| Formula | Space group | System | Functional | Calculated VBM–CBM gap [eV] | measured |
|---|---|---|---|---|---|
| ScHfTaO6 | P4_2nm, tetragonal | - | GW (G0W0@r2SCAN) | 5.22 | - |
| AsTe | I4/mmm | - | DFT-HSE06 | 0.00 | - |
| Ti5AlMo3Ni3 | Cmm2, orthorhombic | - | HISS | 0.00 | - |
| Tl6WO12 | R-3 | - | DFT-HSE06 | 1.45 | - |
| Y2Ga | I4/mcm, tetragonal | - | TM | 0.00 | - |
| Lu4CS2 | Cmmm | - | HSE03 | 0.00 | - |
| CsLi2BiBr6 | R-3 | -0.5% biaxial strain in the (10-10) plane | MS1 | 3.68 | - |
| CsRbCd2Bi2 | P4mm | on the lattice of CsRbMg2Bi2 | r2SCAN+SOC | 0.00 | - |
| MoSeTe | R3m, rhombohedral | - | r2SCAN+rVV10 | 0.82 | - |
| 2H-WSe2 | P6_3/mmc, hexagonal | +3% biaxial strain in the (0001) plane | r2SCAN+rVV10 | 0.78 | WSe2 (P63/mmc): band gap = 1.2 eV (n-type) |
| Ga2BAlN3As | Pm, monoclinic | - | LAK | 0.83 | - |
| B1 BeTe | - | - | DFT-HSE06 | 0.00 | BeTe (zincblende, F-43m): band gap = 2.7 eV |